First-principles data

Within rVV10, C28H12F4N4O2S2 in P-1 (at 1 GPa) is found to have an atomic volume of 10.4 A^3/atom. Measurements on C28H12F4N4O2S2 (P-1) at ambient pressure find a volume of 11.58 Å³/atom (298 K, diffraction).

InCu4Ca in F-43m (under 4 GPa pressure) was studied in WC, where its calculated energy gap equals 0.00 eV.

Nb2PdSe6 in C2/m (under biaxial strain of -1% in the (100) plane) was studied in HSE06+D3(BJ), where its density of states within about 0.2 eV of the Fermi energy equals 0.118 states/eV per atom.

Cd4S3Te in C2/m was studied in BLYP (remark: doubtful: it includes the strain energy of another functional's geometry), where its heat of formation equals -0.45 eV per atom.

Mo3Ru in P21/m (under 12 GPa pressure) was studied in PBEsol, where its calculated energy gap equals 0.00 eV. Experiment gives Mo3Ru (A15, Pm-3n) at ambient pressure a band gap of 0 eV (a metal, no gap).

Within r2SCAN, CoZrGe in Pnma is found to have an atomic volume of 15.3 A^3/atom.

TaLuSe4 in P2/c (+1.8% shear deformation between [001] and [010]) was studied in r2SCAN, where its hole effective mass mh* harmonically averaged over directions equals 0.344 mₑ, its energy relative to the unstrained structure equals 0.595 meV/atom and its shear stress equals 0.443 GPa.

Within DD-PBE0, MoSe2 in P-6m2 is found to have a calculated energy gap of 1.38 eV. As measured, MoSe2 (P63/mmc) has a band gap of 1.09 eV (indirect, bulk).

Within r2SCAN, GaRu2Sc3 in P4/mmm ((001)-plane biaxial strain: +2%, cell clamped out of plane) is found to have a density of states within about 0.2 eV of the Fermi energy of 0.463 states/eV per atom, an energy relative to the unstrained structure of 11.99 meV/atom and a mean in-plane stress (negative in compression) of 5.327 GPa.

Nb4TaN5 in R-3m was studied in MACE-MPA-0 (machine-learned potential) (remark: without LO-TO splitting), where its highest Γ-point phonon frequency equals 462 cm-1.

Within r2SCAN, SnAl6Ag in P4/mmm (at the lattice parameters of AgGa6Sn) is found to have an avg. NN distance rNN of 2.928 Å and a mean bond length between the Al site and its 12 nearest neighbours of 3.000 Å.

SrSO3 in P21/m was studied in r2SCAN, where its mean bond length between the Sr site and its 9 nearest neighbours equals 2.701 Å.

Cr2PdTe4 in C2/m was studied in r2SCAN (remark: not the ground state), where its magnetization M equals 0.88 μB per atom.

Within TASK, CuEuSF in P4/nmm (uniaxial [001] strain of +1%) is found to have a magnetization M of 1.75 μB per atom.

ZrK3NaSe2S2 in Cmm2 was studied in r2SCAN, where its calculated direct gap Eg,dir equals 3.081 eV.

Within r2SCAN, Pt2Ge3Se5 in R-3m (under 3 GPa pressure) is found to have a (V − V0)/V0 of -3.246 %.

TiGeO4 in I-4 (+0.75% biaxial strain in the (001) plane) was studied in DD-RSH-CAM, where its calculated direct gap Eg,dir equals 9.419 eV.

RbUF6 in R-3 was studied in LDA+U, where its magnetization M equals 0.12 μB per atom.

Within r2SCAN, TaMoRu2Ni2Si6 in Cm (+2% uniaxial strain along [001]) is found to have a density of states within about 0.4 eV of the Fermi energy of 0.366 states/eV per atom, an energy relative to the unstrained structure of 1.684 meV/atom and a uniaxial normal stress (compression negative) of 1.772 GPa.

Within MS2, SrPbHf2O6 in P4/mmm is found to have a heat of formation of -3.10 eV per atom.

CuAsSe4 in C2/m was studied in rev-vdW-DF2, where its density of states within about 0.2 eV of the Fermi energy equals 0.543 states/eV per atom.

Within r2SCAN+rVV10, Pt3SnS8 in C2/m (under biaxial strain of +1.2% in the (100) plane) is found to have an atomic volume of 20.0 A^3/atom.

SiSe2 in Ibam (uniaxial [100] strain of -1.5%) was studied in rev-vdW-DF2 (remark: doubtful: it relaxed to a cell whose proportions differ from the given one's by over 8%), where its atomic volume equals 27.6 A^3/atom. In the lab, unstrained SiSe2 (Ibam) shows a volume of 28.28 Å³/atom (diffraction).

Within PET-OMat-S (machine-learned potential), GaFeMnV in F-43m is found to have a VRH shear modulus G of 94.95 GPa, a modulus of elasticity (Hill average) of 244.7 GPa, an elastic stiffness constant C11 of 283.1 GPa, an elastic stiffness constant C12 of 147.8 GPa, an elastic stiffness constant C44 of 119.2 GPa and a Voigt-Reuss-Hill Poisson ratio ν_VRH of 0.289.

Ag6Au2Mn in P-1 (uniaxial [100] strain of +1%) was studied in PBEsol+DMFT, where its largest persistent d-electron local moment in the paramagnet equals 3.838 μB and its highest instantaneous on-site magnetic moment of the d electrons equals 3.913 μB.

Within rVV10, Ti3S4Te2 in C2/m is found to have a minimum optical phonon frequency ω_min at the Γ point (imaginary modes negative) of 69.88 cm-1.

RhTl2Cl2Br4 in C2/m was studied in N12, where its calculated energy gap equals 0.00 eV.

NaO2Cl in Cmcm was studied in vdW-DF2 (remark: without LO-TO splitting), where its highest Γ-point phonon frequency equals 692 cm-1.

Sn2NbTe3SSe2 in Cm was studied in optPBE-vdW, where its atomic volume equals 30.5 A^3/atom.

Within r2SCAN-L, Ir2Nb3Hf3 in Pmm2 is found to have a heat of formation of -0.46 eV per atom.

Within PBEsol, TaLiO3 in Pnma (under 3 GPa pressure) is found to have an atomic volume of 9.6 A^3/atom. In the lab, TaLiO3 (R3c) at ambient pressure shows a volume of 10.57 Å³/atom (293 K, diffraction).

Within HSE06, K3NaAg2SbBi in Pm (52% unlike-species pairs, Pm ordering) (remark: doubtful: a label or description may not fit the structure that was computed) is found to have an E_rel (reference: Pm ordering, 48% unlike pairs) of 1.746 meV/atom.